First-principles data

Rb2ZnCl4 (I4/mmm) / DFT-HSE06 / calculated band gap: 4.78 eV
Ag2GeSeTe2 (Cmc21) / DFT-HSE06 / calculated band gap: 0.57 eV
In2GaAlAs4 (R3m) / r2SCAN+SOC / calculated band gap: 0.33 eV
Ca2ZnSSe2 (Cmc21) / DFT-PBEsol (remark: without LO-TO splitting) / top optical phonon: 332 cm-1
RbTe (Pbam) / revPBE0 / calculated smallest direct gap: 2.459 eV
Rb3ICl2F6 (C2/m) / DFT-PBEsol / density: 2.934 g/cm³ / mean distance to the nearest neighbour: 2.162 Å / lattice constant a: 7.963 Å / lattice constant b: 13.77 Å / lattice constant c: 6.386 Å / β of the conventional cell: 113.3 °
Ti2ZrN3 (I4/mmm) / DFT-PBEsol / bulk modulus: 275 GPa
CuSiO3 (Pmma), -0.5% biaxial strain in the (001) plane / r2SCAN+D3(BJ) (remark: not the ground state) / volume: 11.2 Å³/atom; vs measured: unstrained CuSiO3 (R-3): volume 15.50 Å³/atom (diffraction)
In2GaAlSb4 (R3m) / PET-OMAD-S+D3(BJ) (machine-learned potential) (remark: without LO-TO splitting) / top optical phonon: 322 cm-1
CdHg3SSeTe2 (Cm) / DFT-PBEsol / energy of formation: -0.23 eV/atom
LuSc3Zn2In2 (I4mm) / DFT-r2SCAN / density of states within about 0.4 eV of the Fermi level: 0.603 states/eV per atom / highest zone-centre vibration of the computed cell: 239.7 cm⁻¹ / energy of mixing from Sc2ZnIn and Lu2ZnIn in the P4/mmm structure: 3.447 meV/atom
Sc2LiGa (I4/mmm) / DFT-r2SCAN / volume: 19.1 Å³/atom
2H-MoTe2 (P63/mmc) / DFT-HSE06 / calculated band gap: 1.20 eV; vs measured: band gap 1.04 eV (unstrained, layered flake in photodetector)
La3YSc4S12 (Pm) / MS0 / energy of formation: -2.28 eV/atom
In4N2PAs (Pmm2) / DFT-r2SCAN (remark: without LO-TO splitting) / top optical phonon: 484 cm-1
Ba2ScBiO6 (R-3), (0001) in-plane biaxial strain of -2% / DFT-PBEsol (remark: doubtful: the cell's symmetry or starting geometry may have kept it from a lower structure) / lowest optical phonon at the zone centre (negative if imaginary): -74.74 cm⁻¹
MgCd2Zn2Se5 (R3m) / DFT-PBEsol / bulk modulus: 55 GPa
Y3Ni2Au (P4/mmm) / DFT-PBEsol / lowest optical phonon at the zone centre (negative if imaginary): 51.64 cm⁻¹
BaTeF6 (Fm-3m) / SevenNet-0 (machine-learned potential) / energy of formation: -2.70 eV/atom
Ti3MoAl2 (P-3m1) / rev-vdW-DF2 (remark: doubtful: it includes the strain energy of another functional's geometry) / energy of formation: -0.38 eV/atom
cotunnite-type CaF2 / PET-MAD-S 1.6 (machine-learned potential) / volume: 12.3 Å³/atom; vs measured: CaF2 (Fm-3m): volume 13.50 Å³/atom (100 K, diffraction)
BaAg2TiF8 (P2/m), at 4 GPa / optB88-vdW / calculated band gap: 1.64 eV
CsKOsO4 (I-4) / SCAN+rVV10 / calculated band gap: 1.65 eV
Rb2NaAgTiSe4 (C222) / BEEF-vdW (remark: doubtful: the cell and its end members may not have kept one structure) / energy of mixing from Rb2Ag2TiSe4 and Rb2Na2TiSe4 in the C222 structure: -5.849 meV/atom
brookite (TiO2) / DFT-PBEsol (remark: without LO-TO splitting) / top optical phonon: 844 cm-1; vs measured: TiO2 (rutile, P42/mnm): highest zone-centre phonon 826 cm⁻¹ (Raman)
In2Ga2P3As (P-4m2) / PET-OMAD-S (machine-learned potential) (remark: without LO-TO splitting) / top optical phonon: 340 cm-1
CsCaN3O6 (R3) / r2SCAN+D4 / lowest optical phonon at the zone centre (negative if imaginary): 73.51 cm⁻¹ / mean electronic relative permittivity: 2.520 / long-wavelength refractive index (mean over directions): 1.587 / birefringence (extraordinary less ordinary index): 0.015
Hf2ZrSnSe8 (P3m1), [11-20], [0001] shear strain component = +1.2% / PET-OMat-S+D3(BJ) (machine-learned potential) / energy relative to the unstrained cell: 0.155 meV/atom / shear stress: 0.168 GPa
Ti4AuCu (P4/mmm) / PET-OMat-S (machine-learned potential) / elastic constant C44: 82.49 GPa / Poisson's ratio (Hill average): 0.310 / longitudinal speed of sound in a polycrystal: 5.049 km/s / transverse speed of sound in a polycrystal: 2.648 km/s / elastic Debye temperature: 347.8 K
YLiSTe (R-3m) / DFT-r2SCAN / lowest optical phonon at the zone centre (negative if imaginary): 60.15 cm⁻¹ / mean electronic relative permittivity: 6.114 / long-wavelength refractive index (mean over directions): 2.473 / birefringence (extraordinary less ordinary index): -0.025
InGeSbTe3 (P3m1) / DFT-PBEsol / shear modulus (Hill average): 26.39 GPa / Young's modulus (Hill average): 65.49 GPa / elastic constant C11: 80.16 GPa / elastic constant C12: 19.59 GPa / elastic constant C13: 32.06 GPa / elastic constant C33: 53.70 GPa
RbCsMgBr2Cl2 (I4mm) / DFT-HSE06 / calculated band gap: 5.50 eV